{"compound": "BaSrTiSnO6", "space_group": "No. 47", "system": "(100) biaxial strain, ε = -1.2%", "method": "DFT-LDA", "cell length a [Å]": 4.025, "b [Å]": 5.553, "c-axis length [Å]": 5.576, "mass per unit volume [g/cm^3]": 6.495, "mean nearest-neighbour distance [Å]": 2.117, "shortest center-to-vertex distance in the Sr coordination polyhedron [Å]": 2.776}
{"compound": "HfNbCN", "space_group": "No. 187", "method": "DFT (PBEsol)", "cell length a [Å]": 3.715, "c-axis length [Å]": 4.427, "mass per unit volume [g/cm^3]": 9.331, "mean nearest-neighbour distance [Å]": 2.145}
{"compound": "zirconium titanium oxide (ZrTiO4)", "space_group": "No. 115", "observed": "ZrTiO4 (orthorhombic, Pbcn): density = 5.15 g/cm³ (theoretical density from unit cell)", "method": "DFT (PBEsol)", "cell length a [Å]": 3.483, "c-axis length [Å]": 5.146, "mass per unit volume [g/cm^3]": 5.403, "mean nearest-neighbour distance [Å]": 1.986}
{"compound": "indium gallium aluminum antimonide (In2Ga2AlSb5)", "space_group": "No. 160", "system": "(0001) biaxial strain, ε = +1.5%", "method": "DFT (PBE)", "cell length a [Å]": 4.587, "c-axis length [Å]": 54.90, "mass per unit volume [g/cm^3]": 5.004, "mean nearest-neighbour distance [Å]": 2.749, "shortest center-to-vertex distance in the Ga coordination polyhedron [Å]": 2.694, "d_max from Ga to its first coordination shell [Å]": 2.771}
{"compound": "Sn3SeO6", "space_group": "No. 2", "system": "(001) biaxial strain, ε = -1.6%", "method": "rev-vdW-DF2", "cell length a [Å]": 5.527, "b [Å]": 7.119, "c-axis length [Å]": 8.423, "mass per unit volume [g/cm^3]": 5.455, "mean nearest-neighbour distance [Å]": 1.935, "shortest center-to-vertex distance in the Sn coordination polyhedron [Å]": 2.158}
{"compound": "lanthanum titanium aluminum oxide (LaTiAl2O6)", "space_group": "No. 121", "system": "1.5 GPa", "method": "r2SCAN meta-GGA", "cell length a [Å]": 5.167, "c-axis length [Å]": 7.481, "mass per unit volume [g/cm^3]": 5.600, "mean nearest-neighbour distance [Å]": 1.969, "average Ti-site bond length (4 nearest neighbors) [Å]": 2.123}
{"compound": "Mn5CuF12", "space_group": "Cmmm", "method": "PBE+U", "cell length a [Å]": 6.923, "b [Å]": 6.959, "c-axis length [Å]": 9.969}
{"compound": "CaTlVO4", "space_group": "P212121", "method": "PBE+U", "cell length a [Å]": 5.842, "b [Å]": 7.718, "c-axis length [Å]": 10.15}
{"compound": "TbCrTeO6", "space_group": "No. 163", "method": "PBE+U", "cell length a [Å]": 5.192, "c-axis length [Å]": 9.862}
{"compound": "indium gallium aluminum nitride (InGa3Al2N6)", "space_group": "No. 156", "system": "(11-20) biaxial strain, ε = +2%", "method": "DFT (PBEsol)", "cell length a [Å]": 3.249, "c-axis length [Å]": 16.05, "mass per unit volume [g/cm^3]": 5.314, "mean nearest-neighbour distance [Å]": 1.955, "shortest center-to-vertex distance in the In coordination polyhedron [Å]": 2.083, "d_max from In to its first coordination shell [Å]": 2.206}
{"compound": "Ti2Ru4PtAl3", "space_group": "R3m", "method": "r2SCAN meta-GGA", "cell length a [Å]": 4.283, "c-axis length [Å]": 26.20, "mass per unit volume [g/cm^3]": 9.288, "mean nearest-neighbour distance [Å]": 2.577, "shortest center-to-vertex distance in the Ru coordination polyhedron [Å]": 2.525, "d_max from Ru to its first coordination shell [Å]": 3.049}
{"compound": "cobalt nickel telluride (CoNiTe2)", "space_group": "No. 164", "system": "5 GPa", "method": "DFT (PBE)", "cell length a [Å]": 3.920, "c-axis length [Å]": 5.208, "mass per unit volume [g/cm^3]": 8.934, "mean nearest-neighbour distance [Å]": 2.590, "shortest center-to-vertex distance in the Ni coordination polyhedron [Å]": 2.604, "d_max from Ni to its first coordination shell [Å]": 2.638}
{"compound": "Lu6AuCd", "space_group": "Pm-3", "method": "DFT (PBE)", "cell length a [Å]": 5.914, "mass per unit volume [g/cm^3]": 10.91, "mean nearest-neighbour distance [Å]": 3.028, "shortest center-to-vertex distance in the Lu coordination polyhedron [Å]": 2.935, "d_max from Lu to its first coordination shell [Å]": 3.621}
{"compound": "PdNi3Ge2Si2", "space_group": "No. 6", "method": "DFT (PBEsol)", "cell length a [Å]": 5.294, "b [Å]": 3.442, "c-axis length [Å]": 5.790, "mass per unit volume [g/cm^3]": 7.616, "mean nearest-neighbour distance [Å]": 2.323, "cell angle beta (conventional cell) [deg]": 90.49}
{"compound": "ruthenium titanium sulfide (RuTiS4)", "space_group": "No. 65", "system": "2.5 GPa", "method": "DFT (PBEsol)", "cell length a [Å]": 7.779, "b [Å]": 7.829, "c-axis length [Å]": 3.463, "mass per unit volume [g/cm^3]": 4.364, "mean nearest-neighbour distance [Å]": 2.313, "shortest center-to-vertex distance in the Ru coordination polyhedron [Å]": 2.291}
{"compound": "C49 TiSi2", "space_group": "Cmcm", "system": "-3% uniaxial strain along [010]", "observed": "TiSi2 (Cmcm): a = 3.55, b = 13.49, c = 3.55 Å (film, X-ray diffraction, on the paper's own axes); unstrained TiSi2 (C49, Cmcm): density = 3.9 g/cm³", "method": "DFT (PBE)", "cell length a [Å]": 3.574, "b [Å]": 13.17, "c-axis length [Å]": 3.595, "mass per unit volume [g/cm^3]": 4.083, "mean nearest-neighbour distance [Å]": 2.511, "shortest center-to-vertex distance in the Ti coordination polyhedron [Å]": 2.591}